First-principles data

According to revTPSS, RhSb3 [Im-3] (+2.4% biaxial strain in the (001) plane) has a mean atomic volume of 25.6 Å³ per atom. Measurements on unstrained RhSb3 (Im-3) find a volume of 24.59 Å³/atom (diffraction).

At the DFT-LDA level, LiOH [P4/nmm] (-1.5% uniaxial strain along [100]) shows an orientationally averaged electronic relative permittivity ε_r,∞ of 2.428 and a n_∞ (orientational average) of 1.558. In the lab, unstrained LiOH (P4/nmm) shows a refractive index of 1.464 (at 589 nm).

According to MACE-MPA-0 (machine-learned potential), HgSb3 [Pm-3m] has a min. optical phonon freq. at Γ (imag. as negative) of -73.27 cm⁻¹.

At the DFT (PBEsol) level, NiPd [R-3m, No. 166] shows a total magnetic moment per atom of 0.52 Bohr magnetons per atom.

According to PBE+D3(BJ), Na2Te [Fm-3m] (+0.8% uniaxial strain along [111]) has an E_strain of 0.236 meV per atom and a σ (uniaxial, tension positive) of 0.302 GPa.

According to DFT (PBE), In5NaS8 [F-43m, No. 216] has a modulus of rigidity (Hill average) of 13.29 GPa, a VRH Young's modulus of 36.76 GPa, an elastic tensor component C11 of 58.53 GPa, an elastic tensor component C12 of 49.16 GPa and an elastic tensor component C44 of 25.83 GPa.

At the r2SCAN meta-GGA level, RuPd2Ir3Si3 [Amm2] shows a calculated density of 12.70 g/cc, a mean nearest-neighbour (NN) spacing of 2.392 angstrom, a cell length a of 3.779 angstrom, a b lattice parameter of 10.54 angstrom, a lattice constant c of 6.401 angstrom and a mean distance d_avg of the 12 nearest atoms from the Ir site of 2.721 angstrom.

At the DFT (PBEsol) level, Ni5PtCo3Fe3 [Pm, No. 6] (+2.4% uniaxial strain along [001], other dimensions held) shows a density of states N(E) averaged over approximately E_F ± 0.4 eV of 0.846 states/eV per atom, a spin polarisation of the electronic states near the Fermi level of -47.57 %, a largest local magnetic moment (spin contribution) of 2.791 μ_B, an E_strain of 6.610 meV per atom and a σ (uniaxial, tension positive) of 7.973 GPa.